{"formula": "hexagonal Hf₃Co₃GeSi₂", "sg": "P6̄, No. 174", "xc": "DFT-PBEsol", "net magnetic moment [μB/atom]": 0.02}
{"formula": "trigonal Cd₅ZnO₆", "sg": "P3̄m1, No. 164", "case": "at 5 GPa", "experiment": "Cd5ZnO6 (alloy, Fm-3m): band gap 1.09 eV (film, ARPES)", "xc": "RPBE+D3", "calculated band gap [eV]": 0.00}
{"formula": "rhombohedral PtIrCu₂", "sg": "R3m, No. 160", "xc": "DFT-PBEsol", "density of states within about 0.2 eV of the Fermi level [states/eV per atom]": 0.936, "mean Fermi velocity [10⁵ m/s]": 3.490}
{"formula": "orthorhombic PtCu₄", "sg": "Immm, No. 71", "case": "+2.4% biaxial strain in the (001) plane, other dimensions held", "xc": "DFT-PBEsol", "mean distance to the nearest neighbour [Å]": 2.531, "shortest distance from Pt to its first shell of neighbours [Å]": 2.623, "longest distance from Pt to its first shell of neighbours [Å]": 2.728}
{"formula": "trigonal ZrHf₂S₄Se₂", "sg": "P3m1, No. 156", "case": "+0.5% biaxial strain in the (0001) plane", "xc": "PET-MAD-S 1.6+D3(BJ) (machine-learned potential)", "volume [Å³/atom]": 23.5}
{"formula": "rock-salt scandium arsenide", "xc": "DFT (LDA)", "density of states at the Fermi level [states/eV per atom]": 0.132, "shear modulus (Hill average) [GPa]": 60.77, "Young's modulus (Hill average) [GPa]": 151.5, "elastic constant C11 [GPa]": 232.3, "elastic constant C12 [GPa]": 33.16, "elastic constant C44 [GPa]": 43.16}
{"formula": "GeSi5N8", "sg": "Pm", "case": "-1.5% uniaxial strain along [010]", "xc": "PET-OMAD-S (machine-learned potential)", "volume [Å³/atom]": 10.7}
{"formula": "orthorhombic Ba₃FeHg₁₀", "sg": "Pmm2, No. 25", "xc": "DFT-PBE", "formation energy [eV/atom]": -0.29}
{"formula": "monoclinic TaPtAs₂Br₂", "sg": "Pm, No. 6", "xc": "PBE+D3(BJ)", "lattice constant a [Å]": 5.917, "lattice constant b [Å]": 3.257, "lattice constant c [Å]": 7.462, "density [g/cm³]": 8.513, "mean distance to the nearest neighbour [Å]": 2.578, "β of the conventional cell [°]": 111.6}
{"formula": "Ta2MoLi", "sg": "Fm-3m", "xc": "DFT-PBEsol", "volume [Å³/atom]": 15.9}
{"formula": "monoclinic ordered Ge₀.₂₅Si₀.₇₅", "sg": "C2, No. 5", "case": "-1.5% biaxial strain in the (001) plane", "xc": "DFT-PBE", "volume [Å³/atom]": 22.0}
{"formula": "monoclinic AlInGa₄As₆", "sg": "Cm, No. 8", "xc": "DFT-PBEsol", "lowest optical phonon at the zone centre (negative if imaginary) [cm⁻¹]": 54.24}
{"formula": "Co2NiSn2S2", "sg": "C2/m", "case": "-2.25% biaxial strain in the (001) plane, other dimensions held", "xc": "DFT-PBE", "mean distance to the nearest neighbour [Å]": 2.303, "shortest distance from Co to its first shell of neighbours [Å]": 2.165, "longest distance from Co to its first shell of neighbours [Å]": 2.165}
{"formula": "orthorhombic CsMnAuF₆", "sg": "Imma, No. 74", "xc": "PBE+U", "net magnetic moment [μB/atom]": 0.41}
{"formula": "trigonal WHfSe₄", "sg": "P3m1, No. 156", "xc": "DFT (LDA)", "formation energy [eV/atom]": -0.76}
{"formula": "rhombohedral ordered Ga₁.₅Al₀.₅S₃", "sg": "R3, No. 146", "xc": "DFT-PBE", "calculated band gap [eV]": 1.13}
{"formula": "monoclinic Pb₂SiC", "sg": "Cm, No. 8", "xc": "DFT-PBEsol", "density of states within about 0.2 eV of the Fermi level [states/eV per atom]": 0.368}
{"formula": "cubic STO", "experiment": "band gap 3.3 eV (perovskite)", "xc": "TPSS", "calculated band gap [eV]": 2.10}
{"formula": "hexagonal GaN (gallium(III) nitride)", "sg": "P6̄m2, No. 187", "xc": "PBE+D3(BJ)", "density of states within about 0.2 eV of the Fermi level [states/eV per atom]": 0.271, "mean Fermi velocity [10⁵ m/s]": 4.943, "energy relative to the wurtzite structure [meV/atom]": 832.1}
{"formula": "trigonal ordered Ge₀.₂₅Si₀.₇₅O₂", "sg": "P3, No. 143", "case": "-1.5% biaxial strain in the (0001) plane", "xc": "PET-OMAD-S (machine-learned potential)", "energy relative to the unstrained cell [meV/atom]": 1.417, "mean in-plane stress, positive in tension [GPa]": -0.958}
{"formula": "Au4C3", "sg": "R-3m", "xc": "DFT (LDA)", "density of states within about 0.2 eV of the Fermi level [states/eV per atom]": 0.421}
{"formula": "monoclinic ordered Ge₀.₃Si₀.₇", "sg": "Cm, No. 8", "case": "+1.5% shear strain between [001] and [010]", "xc": "DFT (LDA)", "mean distance to the nearest neighbour [Å]": 2.347, "shortest distance from Si to its first shell of neighbours [Å]": 2.336, "longest distance from Si to its first shell of neighbours [Å]": 2.382}
{"formula": "monoclinic Sc₂GaAlO₆", "sg": "Cm, No. 8", "case": "+1.2% biaxial strain in the (100) plane", "xc": "DFT-PBEsol", "volume [Å³/atom]": 11.1}
{"formula": "orthorhombic BaMnF₄ (barium manganese fluoride)", "sg": "Cmc2₁, No. 36", "case": "spins alternating (001) planes", "experiment": "BaMnF4 (Cmc21): ordered moment 4.8 μB (for Mn, neutron diffraction)", "xc": "LDA+U", "largest spin moment on one atom [μB]": 4.533}
{"formula": "monoclinic TaAsO", "sg": "C2/m, No. 12", "xc": "SevenNet-l3i5 (machine-learned potential)", "remark": "without LO-TO splitting", "highest zone-center phonon frequency [cm-1]": 625}
{"formula": "wurtzite cadmium selenide", "sg": "P6₃mc, No. 186", "experiment": "band gap 1.74 eV (α, 298 K)", "xc": "GLLB-SC", "calculated band gap [eV]": 1.52}
{"formula": "Ba4CaZr5O15", "sg": "Cmmm", "case": "+2% uniaxial strain along [001]", "xc": "DFT-PBE", "energy relative to the unstrained cell [meV/atom]": 4.500, "uniaxial stress, positive in tension [GPa]": 4.715}
{"formula": "Cr6ZnGeC2", "sg": "P4/mmm", "xc": "DFT (LDA)", "formation energy [eV/atom]": 0.05}
{"formula": "In5PAs4", "sg": "I-4", "xc": "DFT (LDA)", "volume [Å³/atom]": 26.8}
{"formula": "orthorhombic Ag₂InSn", "sg": "Cmmm, No. 65", "case": "+2% biaxial strain in the (010) plane, other dimensions held", "xc": "r2SCAN+rVV10", "remark": "doubtful", "density of states within about 0.2 eV of the Fermi level [states/eV per atom]": 0.301}
{"formula": "monoclinic HfTaGe₂Si₂", "sg": "C2, No. 5", "xc": "DFT-PBEsol", "formation energy [eV/atom]": -0.48}
{"formula": "trigonal Ga₂AlN₃", "sg": "P3m1, No. 156", "case": "+3% biaxial strain in the (0001) plane", "xc": "DFT-PBEsol", "lowest optical phonon at the zone centre (negative if imaginary) [cm⁻¹]": 125.4}